{"compound": "CoNi₂Si₆", "space_group": "Immm", "method": "r²SCAN", "density of states N(E) averaged over approximately EF ± 0.2 eV [states/eV per atom]": 0.126}
{"compound": "AlBN₂(112̄0) surface", "space_group": "R3m", "system": "5.7 Å slab", "method": "HSE06@PBE", "computed smallest valence-to-conduction band gap at the same k-point [eV]": 4.101}
{"compound": "HfNbS₄", "space_group": "P2/m", "system": "2D slab, 2-layer", "method": "PBE+D3(BJ)", "vacuum work function [eV]": 5.40}
{"compound": "In₂AlP₃(100) surface", "space_group": "I4̄m2", "system": "6.1 Å slab", "method": "HSE06@PBE", "computed smallest valence-to-conduction band gap at the same k-point [eV]": 1.500}
{"compound": "NiAgCu₂(101̄0) surface", "space_group": "P3̄m1", "system": "4.6 Å slab", "method": "LDA", "remark": "doubtful: it includes the strain energy of another functional's geometry", "surface formation energy [J/m^2]": 1.77}
{"compound": "CdMnSSe", "space_group": "R3m", "method": "LDA", "remark": "not the ground state; doubtful: it includes the strain energy of another functional's geometry", "E_f [eV/atom]": -0.45}
{"compound": "Pd(110) surface", "system": "6.8 Å slab", "expt.": "work function = 5.07 eV ((110) face, from a review of measurements)", "method": "GGA-PBEsol", "vacuum work function [eV]": 4.84}
{"compound": "Hf2Sn2S7Te", "space_group": "Cm", "system": "neutral S vacancy (site 3 of 5), 24-atom cell, from the pure elements", "method": "BLYP", "remark": "doubtful: it includes the strain energy of another functional's geometry", "formation enthalpy [eV]": 0.91}